Calculated properties

At the r2SCAN level, spinel MgSc2Se4 (Fd-3m) (elements: metals) shows a lowest E_f (antisite pair) of 1.02 eV.
According to r2SCAN, AuPt8La3 (R3m, #160) has a V/N of 19.4 A^3/atom.
According to r2SCAN, the Cr5ZrP3 (100) surface (P21/m, #11) has a WF of 4.25 eV.
At the G₀W₀@r2SCAN level, ordered ZrSe1.5S1.5 (Pm, #6) shows a calculated G0W0 band gap of 1.58 eV.
At the PBE0 level, MgCa7F16 (Fm-3m, #225) shows a calculated energy band gap of 9.78 eV.
According to HSE06, MgZrN2 (I41/amd) has a calculated energy band gap of 1.60 eV.
According to a search for surface states (r2SCAN), double perovskite UZnSr2O6 (remark: may differ on a face or cut of like energy) has a calculated in-gap extent of unoccupied surface states below the bulk CBM of 0.02 eV, a calculated extent of occupied surface states into the band gap of 0.36 eV and a calculated combined extension of occupied and unoccupied surface states into the gap of 0.38 eV.
At the r2SCAN level, the Hf5C4O (31-2) surface (C2/m, #12) shows a WF of 3.00 eV.
According to r2SCAN+rVV10, with faces that a learned potential relaxed and DFT didn't, V6O11 (P-1, #2) has an energy of formation of a 5 nm nanocrystal based on surface slabs optimised with an ML potential instead of DFT of -2.620 eV per atom.
According to r2SCAN, the ZnCuAgSiTe4 (011) surface (Pc, #7) has a surface energy γ of 0.24 J m⁻².
According to r2SCAN, a neutral vacant Co site in Pt2CoHf (P4/mmm, #123) (under cobalt-rich conditions) has a ΔE_f of 1.03 eV.
According to r2SCAN, Hf3NiN (Cmcm) has a G of 101 GPa and a modulus of elasticity of 257 GPa.
At the r2SCAN level, CuTi2N (Cmcm, #63) shows a V/N of 12.0 A^3/atom.
At the r2SCAN level, FeMn4Ge (Cm, #8) shows an average vacancy-set energy of 1.01 eV.
According to r2SCAN, the Ni5Th2B4 (001) surface (C2/m, #12) (without spin polarization) has a surface energy γ of 1.66 J m⁻².
According to optB86b-vdW, beta-tin(II) selenide has a mass per unit volume of 6.18 g cm⁻³ and an energy above the convex hull of competing phases of -82 meV/atom. As measured, SnSe (orthorhombic distorted rock salt, Pnma) has a density of 6.18 g/cm³ (300 K).
At the r2SCAN level, Sn3Se4 (Pbam, #55) shows an incompressibility of 14 GPa.
At the HSEsol level, Mg15PbTe8S8 (C2, #5) shows a calculated fundamental gap including spin–orbit effects of 2.27 eV, a mass per unit volume of 3.47 g cm⁻³ and an energy above the convex hull of competing phases of 90 meV/atom.
At the r2SCAN+rVV10 level, the Cu2SrSb2 (100) surface (P4/nmm, #129) shows a WF of 4.13 eV.
According to r2SCAN, VSnO2 (R-3m, #166) (remark: the magnetic order is undecided) has a max. atomic moment of 1.50 μ_B, a magnetisation μ_0M of 0.00 T, a magnitude of the spin polarisation of the Fermi-level density of states of 0.00 % and a min(E_non-FM) − E_FM of -2 meV per magnetic atom.
According to r2SCAN, alpha-Ga4GeO8 (C2/m, #12) has an electron DOS mass of 0.29 mₑ, a valence-band DOS effective mass of 6.97 mₑ, a minimum energy separation to the next conduction band for states near the CBM of 2.70 eV, a lightest principal electron mass of 0.27 mₑ, a maximum directional electron effective mass of 0.32 mₑ and an energy separation between the CBM and the opposite-spin conduction band edge of 0.00 eV.
At the r2SCAN level, the cobalt mononitride (110) surface (F-43m, #216) (without spin polarization) shows a surface energy γ of 1.40 J m⁻².
At the HSE06 level, SnPbTeSe (R3m, #160) shows a calculated smallest direct band-gap energy E_g,dir of 0.43 eV.
According to PBEsol, C15 W2Zr has a formation energy from the elements of -0.13 eV per atom.
According to band alignment in G0W0 (on r2SCAN's bands), the cadmium orthogermanate (100) surface (Pnma, #62) has a G0W0 ionization potential of 7.54 eV and a depth of the G0W0 conduction band minimum below the vacuum level at the most stable surface of 3.92 eV.
At the r2SCAN level, the InTb3S (103) surface (Pnma, #62) shows a r2SCAN E_ads(NH3, molecular) of -1.16 eV.
At the r2SCAN level, Ga2Ta5C3 (R-3m, #166) shows a mass per unit volume of 13.26 g cm⁻³, an energy above the convex hull of competing phases of 0 meV/atom, a cohesive energy E_c of 7.44 eV per atom and a D(E_F) of 0.20 per eV per atom.
At the r2SCAN+rVV10 level, the defect chalcopyrite mercury gallium telluride (100) surface shows a surface energy γ of 0.48 J m⁻².
According to r2SCAN, the kesterite SnZnCuAgSe4 (102) surface (remark: on the second side of (102), next to Se and Sn) has an energy barrier for dissociating gaseous H2 on the surface (r²SCAN) of 0.507 eV, a r²SCAN transition state energy for dissociative chemisorption of H2 of 0.51 eV and a r2SCAN energy of H2 fragments coadsorbed on neighboring sites of -0.06 eV.
According to r2SCAN, Gd2WO6 (C2/c) has a G of 54 GPa and a modulus of elasticity of 143 GPa.
According to r2SCAN, Sn4La5 (Pnma, #62) has a V/N of 33.7 A^3/atom. As measured, it has a volume of 32.83 Å³/atom (diffraction).
According to RPBE, the Ga7Sr2Na (010) surface (C222, #21) (remark: relaxed again to a volume 9% larger than its try's) has a RPBE ΔE_ads(*H) of 0.02 eV.